Simulation summary

orthorhombic Ca2PN3 (No. 64) by hybrid DFT (HSE06) -> length of lattice vector a 5.182 Å, length of lattice vector b 10.31 Å, unit-cell parameter c 11.24 Å, theoretical density 3.388 g/cm³, ⟨dNN⟩ 1.902 Å, closest atom–atom distance 1.618 Å; vs experiment: a = 5.199, b = 10.315, c = 11.283 Å (single crystal, 293 K, single-crystal X-ray diffraction, on the paper's own axes)
K2NaRhF6 (Fm-3m) by DFT (r2SCAN) -> length of lattice vector a 8.332 Å; vs experiment: a = 8.362 Å (powder, diffraction)